Simulation summary

Calculations on Cd3ZnSTe3 (space group R3m) with PBEsol (remark: doubtful: the gap is so narrow that the bands may be inverted) yield a mean electron mass of 0.06 electron masses.
Calculations on K3Nb2BiO9 (space group P-3m1) with r2SCAN yield an energy of formation of -2.3 eV per atom.
With PET-MAD-S 1.6 (machine-learned potential), we obtain for Ag₂ZnPbTe₄ (space group No. 121) an energy of formation of -0.2 eV per atom.
With r2SCAN, we obtain for NbTa₂W₃ (space group No. 10) a volume of 17 Å³ per atom.
With GFN1-xTB (tight binding), we obtain for SiGe (space group C2/m) (at 2 GPa) (remark: without LO-TO splitting) a top optical phonon of 437 cm⁻¹. In experiments on Si0.5Ge0.5 (diamond-type random alloy, Fd-3m), the highest zone-centre phonon is 490 cm⁻¹ (film, 300 K, Raman scattering).
Calculations on Ca₂SnS₃ (space group No. 71) with HSE06 yield a theoretical band gap of 1.9 eV.
With vdW-DF3-opt2, we obtain for Ca₆S₅Se (space group No. 12) a volume of 23 Å³ per atom.
With HSE06, we obtain for NbNi₂Ga (space group No. 123) a density of states within about 0.2 eV of the Fermi level of 0.480 states/eV per atom and a mean Fermi velocity of 5.659 10⁵ m/s.